Calculated properties

BEEF-vdW predicts that a (001) slab of Ta₄NbC₅ (about 9 Å thick, with V for the outermost Ta) has a computed band gap of 0.00 eV.
LDA gives a neutral S-on-As antisite defect in AgCu₂AsS₄ (I4̄2m, no. 121) (40-atom cell, from the pure elements) (remark: doubtful: it includes the strain energy of another functional's geometry) a defect formation energy of 1.53 eV.
TM gives neutral interstitial O in Sc₄O (Pm3̄m, no. 221) (35-atom cell, O-rich) (remark: doubtful: it includes the strain energy of another functional's geometry) a defect formation energy of -6.30 eV.
r2SCAN predicts that Ge incorporated on the P sublattice in BaGaP₂O₈ (P3̄, no. 147) (1 in 6) has a substitution energy of 5.99 eV.
PET-OMat-S (machine-learned potential) gives the (101̄0) surface of InBiO₂ (P6₃/mmc, no. 194) (5.8 Å film) a surface energy of 0.48 J/m2.
HSE06 predicts that a neutral S vacancy (next to 1 Mg and 3 Zn) in MgCdZn6S8 (P-42m) (32-atom cell) has a computed widest gap near the Fermi level of 2.724 eV and a computed gap between filled and empty levels of 2.724 eV.
When Ti (P63/mmc) is measured, the volume is 17.64 Å³/atom (diffraction). EAM (force field) gives Ti (P6/mmm, no. 191) a volume of 18.1 Å³/atom.
PET-MAD-S 1.6 (machine-learned potential) predicts that Al substituting for Zn (next to 2 Zn) in Sr3Zn3Ga (P-1) (1 in 12) has a substitution energy of 0.05 eV.
SCAN gives Cu incorporated on the Ni sublattice (6-fold site) in Ni₂AgAl₃ (P3m1, no. 156) (1 in 8) (remark: doubtful: it includes the strain energy of another functional's geometry) a substitution energy of 0.69 eV.
HSE06 gives the (100) surface of MgTaGe (P4/nmm) (11.9 Å film) (remark: doubtful: it includes the strain energy of another functional's geometry) a surface energy of 1.78 J/m2.
r2SCAN+D3(BJ)-ATM+SOC gives LiCaGaF₆ (P312, no. 149) a volume of 12.0 Å³/atom.
PBEsol gives the (110) surface of TaPd₂Cu (P4/mmm, no. 123) (8.0 Å film) a surface energy of 2.23 J/m2.